crystal  symmetry  system  method  ΔH_f [eV per atom]  observed
Ca16Al24Cr3O60(SO4)  No. 82  -  r²SCAN  -3.12  -
Ca3MnFe12Ti16O48  Cm  -  r²SCAN+U  -2.73  -
BeTe  No. 216  -  r²SCAN+rVV10  -0.46  -
CoTi7V16O32  No. 121  -  r²SCAN+U  -2.62  -
Ag13In2  No. 2  -  r²SCAN  -0.03  -
SrAg2Au4  I4/mmm  -  r²SCAN  -0.39  -
B2 ScRh  Pm-3m  -  r²SCAN  -1.07  formation enthalpy -0.979 eV/atom
CuIn8As7S32  I-4  -  r²SCAN+rVV10  -0.24  -
ZrNbSn  No. 139  -  GGA-PBEsol  -0.45  -
Tl3SbS3  R3m  -  HSE06  -0.37  -
ScIn(PO4)2  No. 119  -  HSE06  -2.56  -
La2PdGa7  No. 99  -  r²SCAN  -0.70  -
Mg3Te2Se  No. 9  -  r²SCAN+rVV10  -1.16  -
CaPt2AlSi  No. 129  -  r²SCAN  -1.09  -
TiVO4  C2221  -  r²SCAN+U+rVV10  -2.85  -
ScZr9Al2  No. 123  -  r²SCAN  -0.17  -
NbWO5  No. 2  no spin  r²SCAN  -2.50  -
MgTi3  Pm-3m  -  r²SCAN  0.17  -
TiCr5  No. 65  -  r²SCAN  0.07  -
BaHgSe2  Pmc21  -  r²SCAN+rVV10  -1.36  -
V64GeSi31C32  No. 187  -  r²SCAN  -0.58  -
HoAgS2  No. 156  -  r²SCAN+rVV10  -1.56  -
CrBr3  No. 12  -  r²SCAN+rVV10  -1.08  CrBr3 (R-3): formation enthalpy -432.6 kJ/mol, or -1.121 eV/atom (298.15 K)
Na2Pb2S3  No. 164  -  r²SCAN+rVV10  -0.82  -
ScZr2Sb  No. 131  -  GGA-PBEsol  -0.49  -
ZnIn2Se4  I-4  -  HSE06  -0.73  -
wakefieldite (YVO4)  -  -  HSE06  -3.15  -
Mg2Pd3Sb  No. 164  -  r²SCAN  -0.65  -
TbAu6Zn6  Immm  -  r²SCAN  -0.41  -
NiTa2O6  P42/mnm  -  HSE06  -2.65  -
Cu3In3O8  C2/m  -  r²SCAN  -1.21  -
Ca2Pd2Bi  No. 71  -  r²SCAN  -0.79  -